Computed values

Crystal  Space group  System  lab value  Theory  Remark  Result
trigonal CaV2O6  No. 162  -  -  HSE  -  calculated smallest direct gap 3.201 eV
monoclinic CCl3F3Ge  No. 12  -  -  vdW-DF-cx  -  calculated smallest direct gap 4.748 eV
monoclinic NbNO2F6  No. 12  at 0.5 gigapascals  -  r²SCAN+D3(BJ)  doubtful  calculated smallest direct gap 4.266 eV
monoclinic GaAl7P2As6  No. 6  -  -  DD-r²SCANH  -  calculated smallest direct gap 2.268 eV
cubic IrBiSe  No. 198  uniaxial [111] strain of +1.6%  -  HSE  -  calculated smallest direct gap 1.608 eV; energy relative to the unstrained cell 2.933 meV/atom; uniaxial stress, positive in tension 2.892 GPa
trigonal InSiTe3  No. 162  (0001) plane strained biaxially by -0.5%  -  LDA  -  calculated smallest direct gap 0.607 eV
monoclinic NaLa2TlSe4  No. 10  -  -  rMGGAC  -  calculated smallest direct gap 2.146 eV
Li3BiO4  I-43m  -  -  HSE  -  calculated smallest direct gap 2.974 eV; shear modulus (Hill average) 48.69 GPa; Young's modulus (Hill average) 124.0 GPa; elastic constant C11 127.4 GPa; elastic constant C12 72.74 GPa; elastic constant C44 71.62 GPa
hexagonal BaS  No. 194  +6.75% shear, axes [0001] and [11-20]  unstrained BaS (NaCl type, Fm-3m): smallest direct gap 3.94 eV (single crystal, 2 K, direct gap at X point)  HSE  -  calculated smallest direct gap 3.171 eV; energy relative to the unstrained cell 10.75 meV/atom; shear stress 1.562 GPa
β-Lu2Si2O7  -  -  optical gap 7.15 eV (10 K, exciton peak in synchrotron VUV luminescence excitation)  DD-RSH-CAM+SOC  -  calculated smallest direct gap 8.676 eV
cubic ZrRuCoAl  No. 216  -  -  HISS  doubtful: the cell isn't fully relaxed  calculated smallest direct gap 0.985 eV
tetragonal GaS  No. 139  -  GaS (P63/mmc): smallest direct gap 3.05 eV  HSE  -  calculated smallest direct gap 2.416 eV